DFT results

HfCo2 (space group Fd-3m), at 12 GPa by r2SCAN meta-GGA => average volume per atom 12.4 Å³/atom; vs expt.: HfCo2 (Fd-3m) at ambient pressure: volume = 13.68 Å³/atom (diffraction)
Co3LiNa2O6 (space group C2/m, monoclinic), (001)-plane biaxial strain: +3% by DFT (PBE) => average volume per atom 9.6 Å³/atom
delafossite copper tantalum nitride (space group R-3m, rhombohedral) by r2SCAN meta-GGA => average volume per atom 12.4 Å³/atom; vs expt.: volume = 12.38 Å³/atom (293 K, diffraction)
RbNiCl3 (space group P63/mmc) by DFT (PBE) => average volume per atom 26.1 Å³/atom; vs expt.: volume = 24.74 Å³/atom (diffraction)
NbW3Si8 (space group P2/m, monoclinic) by DFT (PBEsol) => average volume per atom 13.6 Å³/atom
NaCl-type lanthanum arsenide by BLYP => average volume per atom 31.3 Å³/atom; vs expt.: volume = 29.09 Å³/atom (diffraction)
lead metastannate (PbSnO3) (space group P4mm, tetragonal) by vdW-DF => average volume per atom 15.3 Å³/atom; vs expt.: PbSnO3 (Fd-3m): volume = 15.39 Å³/atom (diffraction)
2H-copper scandium oxide (space group P63/mmc, hexagonal) by DFT (PBEsol) => average volume per atom 12.6 Å³/atom; vs expt.: volume = 12.78 Å³/atom (200 K, diffraction)
Ti3TaSi3Ge (space group Pm, monoclinic) by r2SCAN meta-GGA => average volume per atom 15.1 Å³/atom
Sn5Ge5Si6 (space group Cm), +2.25% biaxial strain in the (001) plane by DFT (PBEsol) => average volume per atom 25.7 Å³/atom
olivine lithium manganese phosphate, (001)-plane biaxial strain: +1.2% by DFT (PBE) => average volume per atom 11.2 Å³/atom; vs expt.: unstrained LiMnPO4 (Pnma): volume = 10.81 Å³/atom (diffraction)
ordered AlAs0.75P0.25 (space group P-43m, cubic) by MACE-MPA-0 (machine-learned potential) => average volume per atom 22.6 Å³/atom
CdCl2-type nickel chloride, (0001)-plane biaxial strain: -1% by rev-vdW-DF2 => average volume per atom 19.2 Å³/atom; vs expt.: unstrained NiCl2 (R-3m): volume = 20.31 Å³/atom (diffraction)
InNa2BC2 (space group P-6m2, hexagonal) by DFT (PBEsol) (remark: doubtful) => average volume per atom 14.8 Å³/atom
AlIn5As6 (space group Cm, monoclinic), +3% strain applied along the [100] axis by r2SCAN meta-GGA => average volume per atom 27.9 Å³/atom
TaNBr (space group P-3m1, trigonal), (0001)-plane biaxial strain: +4.5% by PBE+D3(BJ) => average volume per atom 18.3 Å³/atom
PdSe2 (space group Pa-3) by DFT (PBE) => average volume per atom 20.5 Å³/atom; vs expt.: PdSe2 (Pbca): volume = 21.20 Å³/atom (diffraction)
AuLi3 (space group Fm-3m) by DFT (PBE) => average volume per atom 15.8 Å³/atom; vs expt.: volume = 15.64 Å³/atom (diffraction)
W2C (space group P-31m), -1.5% biaxial strain in the (0001) plane by PET-OMAD-S (machine-learned potential) => average volume per atom 12.2 Å³/atom
ordered Cd0.5Zn0.5Se (space group R3m, rhombohedral), (0001)-plane biaxial strain: +1.5% by PW91 => average volume per atom 27.3 Å³/atom
manganese(II) oxide (MnO) (space group R-3m, rhombohedral), (0001)-plane biaxial strain: -3% by PET-OMat-S (machine-learned potential) => average volume per atom 11.1 Å³/atom; vs expt.: unstrained MnO (Fm-3m): volume = 11.02 Å³/atom (diffraction)
CoFe3S2Se2 (space group Pm, monoclinic), -3% strain applied along the [100] axis by DFT (PBEsol) => average volume per atom 12.9 Å³/atom
hexagonal barium titanium sulfide (space group P63/mmc, hexagonal) by SevenNet-0 (machine-learned potential) => average volume per atom 23.6 Å³/atom; vs expt.: volume = 22.92 Å³/atom (diffraction)
Al2CuIr (space group P63mc, hexagonal) by DFT (PBEsol) => average volume per atom 14.4 Å³/atom